orthorhombic BeMg2SeTe2 (Imm2) by mBJ → electron effective mass 0.46 m₀
trigonal BaIrO6Pt (P312), +1% biaxial strain in the (0001) plane, other dimensions held by OFR2 → computed band-gap energy 0.00 eV
tetragonal Al3Cr (I4/mmm) by DFT-LDA (remark: not the ground state) → net magnetization 0.43 Bohr magnetons per atom
orthorhombic CaMn2O5 (Pmmn) by DFT (PBEsol) → computed Eg^dir 0.574 eV
tetragonal Ba3Lu2S6 (I4/mmm) by DFT (PBEsol) → median optical transition energy E_med 5.535 eV
hexagonal PSbTi2 (P63/mmc), -2% uniaxial strain along [11-20] by DFT (PBEsol) → reflectance (589 nm) 42.69 %, index of refraction n for 589 nm light 3.101, extinction coefficient at 589 nm 2.197, index of refraction n for 193 nm light 1.700, extinction coefficient at 193 nm 2.399
rhombohedral barium orthovanadate (Ba3V2O8) (R-3m) by DFT (PBEsol) → atomic volume 15.5 Å3/atom [experimental value: volume 15.79 Å³/atom (diffraction)]
anti-ThCr2Si2-type BiGd2O2 by r2SCAN meta-GGA → atomic volume 20.8 Å3/atom